Calculated properties

Formula & Symmetry & System & experiment & Theory & Remark & Result \\
\hline
Y2MnCuSi4 & Amm2 & - & - & MS-B86bl & - & theoretical band gap 0.00 eV \\
AgC4N3 & Ima2 & - & - & r2SCAN+D3(BJ) & - & hole effective mass (harmonic mean over directions) 2.079 m_e \\
Sc6Ru3Pt2 & Immm & - & - & PET-OMat-S (machine-learned potential) & - & V/N 18.3 Å^3/atom \\
LiCuBi2Se4 & P2/m & - & - & r²SCAN & - & E_f -0.51 eV atom⁻¹ \\
Ba3Mg6Pt3Ag2Au & Fmm2 & - & - & HSE06 & - & theoretical band gap 0.00 eV \\
CsBrF6 & R-3m & - & - & HSE06 & doubtful & hole effective mass (harmonic mean over directions) 6.485 m_e \\
stannite Cu2HgSnSe4 & I-42m & +2% biaxial strain in the (001) plane & unstrained Cu2HgSnSe4 (I-42m): volume = 24.25 Å³/atom (diffraction) & PET-OMat-S (machine-learned potential) & - & V/N 25.8 Å^3/atom \\
K2Ca2SbBi & P4mm & - & - & HSE06 & - & E_f -0.85 eV atom⁻¹ \\